Calculations on In-site Sn in InGa₃BP₅ in #160 (substitution level 1/7) with HSE06 hybrid DFT (remark: doubtful) yield a computed largest energy gap near the Fermi level of 1.157 eV.
Calculations on Ta₂W₂SSe₇ in #6 with rev-vdW-DF2 yield a density of states within about 0.4 eV of the Fermi energy of 0.485 states/eV per atom.
Calculations on the (112̄0) facet of InAl₃As₃Sb in #156 (thickness t = 6.2 Å) with N12-SX yield an E_vac − E_CBM of 4.1 eV.
Calculations on the (100) facet of NpRh₂Ge₂ in #139 (thickness t = 6.1 Å) with r2SCAN meta-GGA (remark: doubtful: the cell isn't fully relaxed) yield a work function Φ of 4.0 eV.
Calculations on the (10-11) surface of SrMg2F6 in P-31m (13.6 Å film) with HSE06 hybrid DFT yield an E_vac − E_CBM of 1.3 eV.
Calculations on a two-dimensional structure of BiTe₂ in #12 (thickness of 2 layers) with r2SCAN+D3(BJ) yield an average distance from each atom to its closest neighbor of 2.841 Å, a separation of the outermost nuclei along the surface normal of 8.898 Å and a mean interlayer d-spacing of 5.360 Å.
Calculations on fct FePt with MS1 yield a density of states within about 0.4 eV of the Fermi energy of 0.601 states/eV per atom, a spin polarization near the Fermi level of -39.56 % and a largest on-site spin moment of 3.121 Bohr magnetons. In the lab, it shows an ordered moment of 2.8 μB (for Fe, by neutron diffraction, on a bulk sample).
Calculations on MgNiGa in #189 with r2SCAN+rVV10 yield a density of states within about 0.4 eV of the Fermi energy of 0.472 states/eV per atom.
With r2SCAN meta-GGA, we obtain for the neutral Tl vacancy in Pt₅TlAs in #123 (28-atom simulation cell, with respect to the elemental phases) a defect formation enthalpy ΔHf of 1.5 eV.
With DFT (PBEsol), we obtain for the (110) facet of LuFeNO in #123 (thickness t = 6.9 Å) an average distance from each atom to its closest neighbor of 2.139 Å, a distance between the top and bottom atomic planes of the slab of 4.614 Å and a minimum atomic pair distance r_min of 2.106 Å.
Calculations on a (110) film of Mn2CoZn (about 8 Å thick, with Ge for the outermost Zn) with HSE12s yield a density of states within about 0.2 eV of the Fermi energy of 0.163 states/eV per atom, a spin polarization near the Fermi level of 33.73 % and a largest on-site spin moment of 4.209 Bohr magnetons.
With AM05, we obtain for Mn6Co6WGe5 in Cm (close pair) a density of states within about 0.4 eV of the Fermi energy of 0.908 states/eV per atom, a spin polarization near the Fermi level of -8.99 %, a total magnetic moment per cell of 26.42 Bohr magnetons and a largest on-site spin moment of 2.641 Bohr magnetons.
With DFT (PBEsol), we obtain for Ti3VO8 in Immm a density of states within about 0.4 eV of the Fermi energy of 0.307 states/eV per atom, a spin polarization near the Fermi level of 79.08 % and a largest on-site spin moment of 0.715 Bohr magnetons.
Calculations on the neutral Te vacancy (site 1 of 2) in Sc₄BiTe₂Se in #10 (32-atom supercell) with r2SCAN meta-GGA yield a density of states within about 0.4 eV of the Fermi energy of 0.605 states/eV per atom.
Calculations on Zr3Mn2Au in P4/mmm with DFT (PBEsol) yield an a-axis length of 3.161 Å, a cell length c of 10.11 Å, a D_calc of 9.543 g/cm3, an average distance from each atom to its closest neighbor of 2.742 Å and a minimum atomic pair distance r_min of 2.681 Å.
With PET-OMat-S (machine-learned potential), we obtain for Sc8P2As2BiSb3 in C2/m a polycrystalline transverse sound velocity of 2.709 km s⁻¹ and a Debye temperature from elastic constants of 317.2 K.